Simulation summary

intermetallic Fe₄IrGa₅ (P4/mmm) / MS-PBEl / net spin moment 0.33 μB/atom
intermetallic VCo₇ (P6̄m2) / r2SCAN+rVV10 (remark: doubtful) / cell volume per atom 10.7 A^3/atom
TiW6Al (P4/mmm) / r2SCAN / cell volume per atom 15.8 A^3/atom
Ni₂SiO₄ spinel / LDA / largest atomic spin magnetic moment 1.532 μB; vs experiment: Ni2SiO4 (Pnma): ordered moment = 2.08 μB (for Ni, the larger of two sites' moments, at 2 K, by neutron diffraction, on a powder)